First-principles data

Q: What does GGA-PBE give for Dion–Jacobson perovskite RbSr₂Nb₃O₁₀?
A: The density is 4.80 g/cm³, the energy above competing phases is 2 meV/atom and the cohesive energy is 6.31 eV/atom.

Task: estimate the r²SCAN result for HfTaTc2 (Fm-3m).
Answer: calculated band gap 0.0 eV

Q: What does r²SCANh give for Be4In5Ir3S16 (R-3m)?
A: The calculated band gap is 2.0 eV.

In experiments on LiMnO2 (Pmmn), the ordered moment is 3.69 μB (for Mn, at 11 K, by neutron diffraction, on a powder).
Q: What does r²SCAN+U+rVV10 give for LiMnO₂ (lithium manganese(III) oxide) (Cm, no. 8)?
A: The largest atomic moment is 3.27 μB, the magnetisation is 0.00 T and the lead of parallel spins over the best other order is -48.4 meV per magnetic atom.

Task: estimate the r²SCAN result for Mg₂NiRh₄PtB₂ (P4/mbm, no. 127).
Answer: largest atomic moment 1.04 μB, magnetisation 0.14 T, size of the spin polarisation at Fermi level 12 % and lead of parallel spins over the best other order 21 meV per magnetic atom

Task: estimate the r²SCAN result for CoIr₃ (Pm-3m, no. 221).
Answer: formation energy 0.0 eV/atom

Q: What does HSE give for Li₂SrP₄O₁₂ (P1, no. 1)?
A: The net magnetic moment is 0.0 μB/atom.

Q: What does GGA-PBEsol give for IrReO₄ (Cmmm, no. 65) (remark: the magnetic order is undecided)?
A: The largest atomic moment is 0.39 μB, the magnetisation is 0.00 T, the size of the spin polarisation at Fermi level is 0.0 % and the lead of parallel spins over the best other order is -1 meV per magnetic atom.